With HSE06, we obtain for LiO in P-62m (at 6 GPa) a theoretical minimum direct band gap of 5.146 eV. As measured, LiO (P63/mmc) at ambient pressure has an optical gap of 3.0 eV (powder, 295 K, UV/Vis diffuse reflectance). Calculations on CuRhS2 in R-3m with HISS yield a theoretical minimum direct band gap of 2.931 eV. Calculations on ordered Sn0.5Si0.5PbO4 in Immm, no. 71 (in the SnGe2SiO8 lattice) with PBEsol yield a theoretical minimum direct band gap of 1.787 eV. With r2SCAN+D3(BJ), we obtain for gallium(II) sulfide in C2/m, no. 12 a theoretical minimum direct band gap of 2.283 eV. When GaS (P63/mmc) is measured, the smallest direct gap is 2.92 eV (modulated reflectance at room temperature). Calculations on MgZrN2 in R-3m, no. 166 ((0001)-plane biaxial strain: +2%, cell clamped out of plane) with LC-ωPBE yield a theoretical minimum direct band gap of 8.225 eV. Calculations on InSiO3 in P-31m, no. 162 with HSE06 yield a theoretical minimum direct band gap of 3.497 eV. Calculations on Cs2Mg3Zr2S8 in P-1, no. 2 with r2SCAN yield a theoretical minimum direct band gap of 2.387 eV. Calculations on ordered Hf0.5Ti0.5GeO4 in Cmm2, no. 35 with HSE06 yield a theoretical minimum direct band gap of 3.581 eV.